First-principles data

Q: What does PBEsol, at 300 K with vibrations, on the crystal relaxed again in that give for delafossite CoPdO2 (R-3m)?
A: The volume per atom is 10.2 Å3/atom.

In the lab, WB (I41/amd) shows a volume of 10.27 Å³/atom (diffraction).
Q: What does r2SCAN+rVV10 give for alpha-WB (I4_1/amd)?
A: The volume per atom is 10.3 Å3/atom.

In the lab, CoP (Pnma) shows a volume of 11.66 Å³/atom (diffraction).
Q: What does PBE+D3 give for orthorhombic CoP?
A: The volume per atom is 11.1 Å3/atom.

Task: estimate the B3LYP result for LuAu2 (I4/mmm).
Answer: volume per atom 21.1 Å3/atom

When Mg10Si3O14(OH)4 (Pnn2) is measured, the volume is 8.94 Å³/atom (diffraction).
Q: What does PBE give for Mg10Si3O14(OH)4 (Pnn2)?
A: The volume per atom is 9.2 Å3/atom.

In the lab, CuS (P63/mmc) shows a volume of 17.01 Å³/atom (diffraction).
Q: What does revPBE give for covellite CuS?
A: The volume per atom is 17.7 Å3/atom.

As measured, CsSmGeSe4 (P212121) has a volume of 31.04 Å³/atom (298 K, diffraction).
Task: estimate the BLYP result for CsSmGeSe4 (P2_12_12_1).
Answer: volume per atom 36.1 Å3/atom

Experimentally, LuPd3 (Pm-3m) has a volume of 16.35 Å³/atom (diffraction).
Task: estimate the r2SCANh result for AuCu3-type LuPd3.
Answer: volume per atom 16.6 Å3/atom

In the lab, Cs2HgSe2 (Pbam) shows a volume of 39.83 Å³/atom (100 K, diffraction).
Q: What does LDA give for Cs2HgSe2 (Pbam)?
A: The volume per atom is 37.1 Å3/atom.

In experiments on ZnAs (Pbca), the volume is 19.46 Å³/atom (100 K, diffraction).
Task: estimate the vdW-DF2 result for CdSb-type ZnAs.
Answer: volume per atom 23.6 Å3/atom

Measurements on Mo3Ga (Pm-3n) find a volume of 15.06 Å³/atom (40 K, diffraction).
Task: estimate the LDA result for A15 Mo3Ga.
Answer: volume per atom 14.5 Å3/atom

As measured, TlCl (Pm-3m) has a volume of 29.68 Å³/atom (diffraction).
Q: What does HSEsol give for CsCl-type TlCl?
A: The volume per atom is 27.1 Å3/atom.

Measurements on AlAs (F-43m) find a volume of 22.67 Å³/atom (diffraction).
Task: estimate the PET-MAD (a learned potential that was trained on r2SCAN), at its own relaxed structure and not DFT's result for zinc-blende AlAs (F-43m).
Answer: volume per atom 22.9 Å3/atom

When Zr3Al (Pm-3m) is measured, the volume is 21.18 Å³/atom (diffraction).
Q: What does r2SCAN+D3 give for Zr3Al (Pm-3m)?
A: The volume per atom is 20.6 Å3/atom.

When Cu3SbSe4 (I-42m) is measured, the volume is 22.59 Å³/atom (diffraction).
Task: estimate the r2SCAN+D3 result for permingeatite (Cu3SbSe4).
Answer: volume per atom 22.2 Å3/atom

In the lab, Ca2ZnSi2O7 (P-421m) shows a volume of 12.80 Å³/atom (diffraction).
Task: estimate the PBE result for Ca2ZnSi2O7 (P-42_1m).
Answer: volume per atom 13.1 Å3/atom